Simulation summary

ordered Hg0.25Cd0.75S0.75Te0.25 (space group Cm) by SevenNet-l3i5 (machine-learned potential) → incompressibility 47 GPa
wurtzite beryllium monosulfide by PBE+D2 → arithmetic mean of the Voigt and Reuss shear moduli 68.19 GPa, Hill-averaged Young's modulus 166.3 GPa, elastic modulus C11 196.0 GPa, elastic modulus C12 58.12 GPa, elastic modulus C13 37.94 GPa
Si5C3 (space group P-43m) by DFT-PBEsol (remark: without LO-TO splitting) → highest phonon wavenumber at q = 0 (without LO–TO splitting) 667 cm⁻¹
VCo6Ge3Si3 (space group P6mm) by DFT-PBE → N(E) within ~0.4 eV of E_F 0.730 states/eV per atom, spin polarisation near the Fermi level 2.15 %, largest local spin magnetic moment μ_spin 0.498 Bohr magnetons
Ge2Ga2S5 (space group P-3m1) by rVV10 → volume per atom 20.1 A^3/atom
RhCo (space group R-3m), +1.6% uniaxial deformation along [0001] by MACE-MPA-0 (machine-learned potential) → strain energy 3.524 meV per atom, σ (uniaxial, tension positive) 5.402 GPa
thortveitite-type cadmium diarsenate, -2.4% uniaxial deformation along [001] by MACE-MPA-0 (machine-learned potential) → volume per atom 14.4 A^3/atom [observed: unstrained Cd2As2O7 (C2/m): volume = 13.55 Å³/atom (293 K, diffraction)]
ReCl6 (space group R-3), -1% uniaxial strain along [0001] by DFT (LDA) → total magnetic moment per atom 0.00 μB per atom
ordered In0.25Ga0.5Al0.25Sb (space group P1) by MACE-MPA-0 (machine-learned potential) → volume per atom 31.3 A^3/atom
VTiCN (space group R3m), -2% uniaxial deformation along [1-100] by RPBE → N(E) within ~0.2 eV of E_F 0.399 states/eV per atom, mean Fermi velocity ⟨v_F⟩ 4.408 10⁵ m/s
SbNbS4 (space group P-6m2) by PBE+D3(BJ) → lattice parameter a 3.420 Å, lattice parameter c 11.98 Å, density ρ 4.691 g/cm^3, mean nearest-neighbour distance 2.562 Å, shortest Nb–neighbor distance in the first coordination shell 2.495 Å, longest Nb–neighbour distance in the first coordination sphere 2.495 Å
ZnReS4 (space group P2/m) by DFT-PBEsol → density ρ 6.326 g/cm^3, mean nearest-neighbour distance 2.290 Å, lattice parameter a 4.726 Å, lattice parameter b 3.663 Å, lattice parameter c 5.760 Å, conventional-cell β 90.93 deg
iron monoselenide (FeSe) (space group P63/mmc), cell parameters taken from MnSe by DFT-PBE (remark: without LO-TO splitting) → highest phonon wavenumber at q = 0 (without LO–TO splitting) 158 cm⁻¹
AuAlSe2 (space group P3m1) by PET-MAD-S 1.6 (machine-learned potential) (remark: without LO-TO splitting) → highest phonon wavenumber at q = 0 (without LO–TO splitting) 379 cm⁻¹
ordered Cd0.5Zn0.5O (space group P3m1), (0001) biaxial strain, ε = -2.25% by PET-OMAD-S (machine-learned potential) → lowest q = 0 optical phonon frequency ν_opt (minus sign if imaginary) 57.67 cm⁻¹
ordered PbS0.4Se0.4Te0.2 (space group I-4m2) by DFT (r2SCAN) → harmonic mean of the directional hole effective masses 0.307 mₑ
ordered AgTa0.5Nb0.5O3 (space group R3), (11-20) biaxial strain, ε = +0.8% by DFT-PBEsol → volume per atom 12.1 A^3/atom
Hf3TaSi8 (space group C222) by PET-OMat-S (machine-learned potential) → formation energy from the elements -0.47 eV atom⁻¹
RbZrFeAs2 (space group I-4m2), (001)-layered antiferromagnetic order by DFT-PBEsol → N(E) within ~0.4 eV of E_F 0.542 states/eV per atom, largest local spin magnetic moment μ_spin 2.709 Bohr magnetons, ΔE relative to the FM-initialized calculation -4.30 meV per Fe atom
Al4SeS3 (space group P-6m2) by DFT (r2SCAN) → effective mass of electrons 0.53 mₑ
VW4Ge3Si7 (space group Cm), -3.6% biaxial strain parallel to (100), zero out-of-plane strain by DFT-PBEsol → N(E) within ~0.4 eV of E_F 0.225 states/eV per atom, strain energy 68.42 meV per atom, half-trace of the in-plane stress tensor (compression negative) -24.40 GPa
BiAlO3 (space group R3m) by TPSS → formation energy from the elements -2.20 eV atom⁻¹
ordered Mg0.5Zn0.5Fe2O4 (space group R3m) by PBE+U → volume per atom 11.0 A^3/atom
AuFeTe2 (space group P-3m1) by PET-OMat-S (machine-learned potential) → elastic modulus C44 5.83 GPa, maximum phonon frequency at Γ (simulation cell) 177.0 cm⁻¹, ν (Hill average) 0.388